Computed values

PET-OMAD-S (machine-learned potential) predicts that C3Ti2V (Immm) (+0.5% biaxial strain in the (100) plane) has a volume per atom of 10 Å^3/atom.

PET-OMat-S (machine-learned potential) gives AlInO6Zn3 (R3m) (-1.2% uniaxial strain along [1-100]) a volume per atom of 12 Å^3/atom.

DFT (PBEsol) predicts that Au8S (F-43m) (at 4 GPa) has a volume per atom of 18 Å^3/atom.

DFT (PBEsol) gives B20 CoSi (P213) a volume per atom of 11 Å^3/atom.

PET-OMAD-S+D3(BJ) (machine-learned potential) predicts that AlO6Pb2Ta (P4/mmm) (+0.5% biaxial strain in the (001) plane) has a volume per atom of 12 Å^3/atom.

DFT (r2SCAN) gives S3SeTeZn5 (Imm2) (-1.5% biaxial strain in the (001) plane) a volume per atom of 22 Å^3/atom.

PET-MAD-S 1.6 (machine-learned potential) gives Dion–Jacobson layered perovskite CsLaNb2O7 (-1% uniaxial strain along [100]) a volume per atom of 16 Å^3/atom. As measured, unstrained CsLaNb2O7 (P4/mmm) has a volume of 15.49 Å³/atom (296 K, diffraction).

PET-OMat-S (machine-learned potential) predicts that Co3Pd2Ge2Si3 (Cmmm) (at 2 GPa) has a volume per atom of 13 Å^3/atom.

DFT (PBEsol) gives VNb2N3 (C2/m) a volume per atom of 10 Å^3/atom.

DFT (PBE) predicts that F3HgRb (Pm-3m) (+2% biaxial strain in the (001) plane) has a volume per atom of 20 Å^3/atom. When unstrained F3HgRb (Pm-3m) is measured, the volume is 17.86 Å³/atom (diffraction).

PET-OMat-S (machine-learned potential) predicts that ZrTaSiGe (Pmm2) (-0.5% biaxial strain in the (010) plane) has a volume per atom of 18 Å^3/atom.

DFT (PBEsol) gives C5HfNb4 (R-3m) a volume per atom of 11 Å^3/atom.